Simulation summary

When ζ′-Au<sub>5</sub>Sn is calculated with r2SCAN, the volume is 18.4 Å³/atom. In the lab, it shows a volume of 17.88 Å³/atom (diffraction).
We ran r2SCAN+rVV10 on Rb<sub>2</sub>CrF<sub>6</sub> (space group P-3m1, no. 164) (anion: F) and found that its energy of hydrolysis to HF is 0.34 eV per H₂O.
We ran r2SCAN on Ca(ClO<sub>2</sub>)<sub>2</sub> (calcium chlorite) (space group Ccce, no. 68) and found that its density is 2.83 g/cm³, its energy above competing phases is 262 meV/atom and its cohesive energy is 3.22 eV/atom. As measured, Ca(ClO2)2 (phase not stated) has a density of 2.71 g/cm³ (298 K).
When Ta<sub>9</sub>C<sub>3</sub>H<sub>8</sub> (space group P3m1, no. 156) is calculated with r2SCAN, the energy of formation is -0.32 eV/atom.
We ran r2SCAN+rVV10 on ordered CsI<sub>0.8</sub>Br<sub>0.2</sub> (space group P4/mmm, no. 123) and found that its computed least direct gap is 4.57 eV.
We ran r2SCAN on K<sub>2</sub>Na<sub>3</sub>V<sub>5</sub>O<sub>10</sub> (space group R-3m, no. 166) and found that its volume is 11.0 Å³/atom.
We ran r2SCAN on LuHf<sub>2</sub>TaO<sub>8</sub> (space group I-42m, no. 121) and found that its density is 10.18 g/cm³, its energy above competing phases is 51 meV/atom and its cohesive energy is 7.59 eV/atom.
When ThOF<sub>2</sub> (thorium oxide difluoride) (space group P6<sub>3</sub>/mmc, no. 194) is calculated with PBE, the net moment is 0.00 μB/atom.
When K<sub>3</sub>PdO<sub>2</sub> (space group C2/m, no. 12) is calculated with r2SCAN, the energy of formation is -1.02 eV/atom.
We ran r2SCAN on A15 Mo<sub>3</sub>Al and found that its energy of formation is -0.26 eV/atom.
We ran r2SCAN on Pd<sub>5</sub>In<sub>4</sub> (space group P-3m1, no. 164) and found that its energy of formation is -0.53 eV/atom.
We ran PBE on K<sub>2</sub>ZnSiO<sub>4</sub> (space group Pc, no. 7) and found that its energy of formation is -2.11 eV/atom.
We ran HSE06 on RbTaTe<sub>3</sub> (space group C222<sub>1</sub>, no. 20) and found that its computed band gap is 0.00 eV.
When BiTeI (space group P3m1) is calculated with evGW0, the computed band gap is 1.80 eV. In experiments on it, the optical gap is 0.46 eV (E parallel to c, possibly direct transition).
We ran r2SCAN on Ba<sub>5</sub>PdInPb (space group Fmmm, no. 69) and found that its volume is 41.6 Å³/atom.
We ran HSE06 on rock-salt yttrium monoantimonide (space group Fm-3m, no. 225) and found that its density is 5.89 g/cm³. In experiments on it, the density is 5.97 g/cm³ (cubic).
We ran PBEsol+DMFT at 600 K on SrMn2O4 (space group Ama2) (double counting: following, kelvin: 600) and found that its magnetic ions' share of the states at the poorer edge of the gap by DMFT, taken as 0 if there is no gap or a wide band sets it is 64 %.
When BaAg<sub>2</sub>S<sub>2</sub> (space group P-3m1, no. 164) is calculated with AFQMC on cohesion (against r2SCAN+rVV10), the correction by AFQMC to the cohesive energy is -0.27 eV per atom.
We ran PBE on hexagonal BaNiO3 (space group P63mc) and found that its density is 5.92 g/cm³, its energy above competing phases is -102 meV/atom and its cohesive energy is 4.89 eV/atom.
We ran r2SCAN on δ-titanium(II) hydride (space group Fm-3m, no. 225) and found that its density is 3.88 g/cm³, its energy above competing phases is -60 meV/atom, its cohesive energy is 3.66 eV/atom and its states at Fermi level is 0.50 per eV per atom. When it is measured, the density is 3.752 g/cm³ (fcc). When TiH2 (phase not stated) is measured, the cohesive energy is 3.59 eV per atom.
We ran r2SCAN+rVV10 on V<sub>2</sub>Os (space group I4/mmm, no. 139) and found that its net moment is 0.00 μB/atom.
We ran r2SCAN on BiSbSi<sub>2</sub>Se<sub>6</sub> (space group R3, no. 146) (element: Sb) and found that its range of the isomer shifts of ¹²¹Sb's sites is 0.00 mm/s and its quadrupole coupling of ¹²¹Sb is 1.53 mm/s.
We ran r2SCAN on Mn<sub>2</sub>RuO<sub>6</sub> (space group P4<sub>2</sub>/mnm, no. 136) and found that its density is 5.85 g/cm³, its energy above competing phases is -5 meV/atom and its cohesive energy is 5.05 eV/atom.
When YFe<sub>4</sub> (space group I4/mmm, no. 139) is calculated with PBE, the computed band gap is 0.00 eV.
When AlVO<sub>4</sub> (aluminum orthovanadate) (space group P-1, no. 2) (without spin polarization) is calculated with r2SCAN, the density is 4.25 g/cm³ and the cohesive energy is 6.07 eV/atom.
When ordered CaBr<sub>0.5</sub>Cl<sub>1.5</sub> (space group I2<sub>1</sub>2<sub>1</sub>2<sub>1</sub>, no. 24) is calculated with DD-r2SCANH with spin-orbit coupling, the computed band gap is 7.56 eV.
We ran rev-vdW-DF2 on Ge<sub>2</sub>HF<sub>7</sub> (space group R3m, no. 160) and found that its energy of formation is -2.10 eV/atom.
We ran r2SCAN on LiCaFeF6 (space group P312) and found that its volume is 12.3 Å³/atom.
When PdIn<sub>2</sub>I<sub>8</sub> (space group C2/m, no. 12) is calculated with HSE06, the computed band gap is 1.83 eV.
When Na<sub>3</sub>Y<sub>2</sub>GaO<sub>6</sub> (space group C2/m, no. 12) is calculated with DD-r2SCANH with spin-orbit coupling, the computed band gap is 6.63 eV.
When Zr<sub>2</sub>BeAl<sub>3</sub> (space group P6<sub>3</sub>/mmc, no. 194) is calculated with r2SCAN, the net moment is 0.00 μB/atom.
We ran HSE06 on sulvanite-type copper tantalum telluride and found that its computed least direct gap is 2.25 eV.